PdPt3Ge2 (space group Pmc21) | r²SCAN | average volume per atom 15.5 Å^3/atom
AgLa$_2$C (space group Cmcm) | r²SCAN | average volume per atom 24.1 Å^3/atom
NpAg$_2$Rb$_2$S$_4$ (space group C2/m) | r²SCAN+rVV10 | average volume per atom 25.1 Å^3/atom
C11H9Cl2N3O4 (space group P-1) | r²SCAN+rVV10 | average volume per atom 10.6 Å^3/atom
Ni$_2$YLa (space group Amm2) | r²SCAN | average volume per atom 21.2 Å^3/atom
SnAu$_3$Ba$_3$ (space group C2/m) | r²SCAN | average volume per atom 32.5 Å^3/atom
HgAlCl5 (space group P-1) | r²SCAN+rVV10 | average volume per atom 28.1 Å^3/atom
IrRhBaGe$_2$ (space group I$\bar{4}$m2) | r²SCAN | average volume per atom 21.4 Å^3/atom
Cu$_3$Li$_4$RbCl$_{12}$ (space group Im$\bar{3}$) | r²SCAN | average volume per atom 20.5 Å^3/atom
GaY$_2$Si (space group Amm2) | r²SCAN | average volume per atom 22.8 Å^3/atom
Rh$_3$Sb (space group Pm$\bar{3}$m) | r²SCAN | average volume per atom 15.1 Å^3/atom
Ni$_7$Nd$_2$P$_4$ (space group Pmn2$_1$) | r²SCAN | average volume per atom 13.8 Å^3/atom [lab value: volume = 13.91 Å³/atom (diffraction)]